Formula & Symmetry & System & Theory & Remark & Result & lab value \\
\hline
C15 Au2Bi & - & at 6 GPa & DFT (PBEsol) & - & average DOS within approximately ±0.2 eV of the Fermi level 0.220 states/eV per atom; G_VRH 36.71 GPa; Young's modulus E in the Hill approximation 102.0 GPa; C11 192.9 GPa; C12 134.7 GPa; C44 42.86 GPa & - \\
beta-Sn & - & (001)-plane biaxial strain: +1.6% & r2SCAN meta-GGA & without LO-TO splitting & ω_max(Γ) 116 1/cm & unstrained Sn (beta-Sn, body-centred tetragonal, I41/amd): highest zone-centre phonon 125.1 cm⁻¹ (300 K, Raman scattering) \\
HfSiO4 & I41/amd, no. 141 & at 12 GPa & DFT (PBEsol) & - & volume 10.3 A^3/atom & HfSiO4 (I41/amd) at ambient pressure: volume 10.73 Å³/atom (diffraction) \\
MgSc & R-3m, no. 166 & - & DFT (PBEsol) & - & θD from the mean sound velocity 394.6 K & - \\
WSi2Ru & Fm-3m, no. 225 & - & DFT (PBE) & - & C44 43.74 GPa; Poisson's ratio (Voigt–Reuss–Hill average) 0.386; longitudinal sound speed in the polycrystalline material 5.444 km/s; aggregate shear-wave velocity VS 2.349 km/s; θD from the mean sound velocity 331.3 K & - \\
cubic AlAs & - & (110)-plane biaxial strain: +1.5% & CHGNet 0.3.0 (machine-learned potential) & without LO-TO splitting & ω_max(Γ) 227 1/cm & unstrained AlAs (zinc blende, F-43m): highest zone-centre phonon 363 cm⁻¹ (Raman) \\
AlB2-type TaB2 & - & -1.2% axial strain in the [11-20] direction & r2SCAN meta-GGA & - & average DOS within approximately ±0.2 eV of the Fermi level 0.329 states/eV per atom; ⟨vF⟩ 8.993 10⁵ m/s; direction-averaged Drude plasma frequency 9.364 eV; direction-averaged ρλ 5.789 10⁻¹⁶ Ω m²; E_strained − E_unstrained 2.134 meV/atom; uniaxial tensile stress (negative in compression) -6.388 GPa & - \\
Si2As2O & Cmc21, no. 36 & - & PET-MAD-S 1.6 (machine-learned potential) & - & volume 20.4 A^3/atom & - \\